compound & space group & case & theory & remark & result & observed \\
\hline
AlAg & No. 123 & - & r2SCAN & - & volume 16.6 Å³/atom & AlAg (R-3m): volume = 17.18 Å³/atom (diffraction) \\
WS2O & Cmme & - & PBEsol & - & theoretical E$_g$ 0.00 eV & - \\
InTi$_4$MgN$_2$ & No. 187 & - & PBEsol & without LO-TO splitting & highest Γ-point phonon frequency 607 1/cm & - \\
Sn$_3$Ru$_2$Ti$_3$(10-10) surface & No. 189 & 18.8 Å thick & r2SCAN & - & mean NN distance 2.661 Å; slab thickness d between the centres of the outermost atoms 17.31 Å; shortest interatomic distance 2.445 Å & - \\
ZnBe$_3$Te$_2$S$_2$ & No. 35 & - & PBEsol & - & bulk modulus 71 GPa & - \\
Sc4RhPdGa2 & R-3m & - & r2SCAN & - & electronic DOS in a window of about ±0.4 eV centered on the Fermi energy 0.570 states/eV per atom & - \\
MoV$_3$ & No. 225 & neutral missing Mo atom, V-rich limit, 32-atom supercell & LDA & doubtful: it includes the strain energy of another functional's geometry & E$_f$ 3.77 eV & - \\
CuGeP2 & I-42d & - & optB88-vdW & - & electronic DOS in a window of about ±0.2 eV centered on the Fermi energy 0.493 states/eV per atom & - \\
Al$_4$Cu$_2$Ag(10-11) surface & No. 166 & 12.0 Å thick & SG4 & doubtful: it includes the strain energy of another functional's geometry & γ$_{surf}$ 1.31 J m⁻² & - \\
Rh$_6$SrSb$_3$As & No. 187 & - & HISS & - & electronic DOS in a window of about ±0.4 eV centered on the Fermi energy 0.325 states/eV per atom & - \\
Zn$_2$MgO$_3$(10-10) surface & No. 164 & 10.4 Å thick & r2SCAN & - & γ$_{surf}$ 2.61 J m⁻² & - \\
BiAu$_2$In & No. 59 & neutral Au-on-Bi antisite defect, 32-atom supercell & r2SCAN & - & electronic DOS in a window of about ±0.4 eV centered on the Fermi energy 0.375 states/eV per atom & - \\
PuSb & Fm-3m & - & PBEsol+SOC & - & electronic DOS in a window of about ±0.2 eV centered on the Fermi energy 3.487 states/eV per atom; largest single-site spin moment (m$_{max}$) 4.627 μB; maximum absolute local orbital moment 3.003 μB & ordered moment = 0.75 μB (for Pu, at a low temperature, by neutron diffraction, on a single crystal) \\
GaFe$_3$Ta$_2$ & No. 194 & - & r2SCAN & - & net magnetization 0.87 Bohr magnetons per atom & - \\
Sn$_2$Al$_2$La$_3$(010) surface & No. 71 & 11.4 Å thick & r2SCAN & - & electronic DOS in a window of about ±0.2 eV centered on the Fermi energy 0.812 states/eV per atom & - \\
Ge7Si2C3 & Cm & neutral Ge vacancy (site 1 of 7), 36-atom cell, from the pure elements & r2SCAN+SOC & doubtful: it includes the strain energy of another functional's geometry & E$_f$ 1.10 eV & - \\
FeYSi & No. 129 & - & PBEsol & - & electronic DOS in a window of about ±0.2 eV centered on the Fermi energy 0.962 states/eV per atom & - \\
Al$_2$Ag$_2$Co(11-20) surface & No. 160 & 4.2 Å thick & HSE06 & doubtful: it includes the strain energy of another functional's geometry & γ$_{surf}$ 1.12 J m⁻² & - \\
Cd5HgSbSe5 & R3 & middle pair & PET-OMat-S (machine-learned potential) & - & pair binding energy (negative = bound) -0.157 eV & - \\
CBiO$_3$ & - & neutral missing C atom in a sheet, 40-atom supercell & r2SCAN & - & total spin magnetic moment of the cell 4 μB; largest single-site spin moment (m$_{max}$) 0.778 μB & - \\
RhV$_8$ & No. 139 & substitutional Hf impurity at the vanadium site (next to 8 V), substituted fraction x = 1/24 & r2SCAN+rVV10 & - & ΔE$_{sub}$ 0.97 eV & - \\
Mo$_3$S$_5$Te & - & neutral missing Mo atom (next to 5 S and 1 Te) in a sheet, 27-atom supercell & HSE06 & doubtful: the moment doesn't fit the electron count, so bands are partly filled on this k-mesh & theoretical widest band gap in the vicinity of the Fermi level 0.397 eV; theoretical ε(lowest unoccupied) − ε(highest occupied) 0.000 eV; total spin magnetic moment of the cell 1.5 μB; largest single-site spin moment (m$_{max}$) 0.316 μB & - \\
GaNiPtSc & No. 187 & - & PBEsol & - & volume 15.5 Å³/atom & - \\
In9Sn2Bi & P4/mmm & - & LDA & - & electronic DOS in a window of about ±0.4 eV centered on the Fermi energy 0.498 states/eV per atom & - \\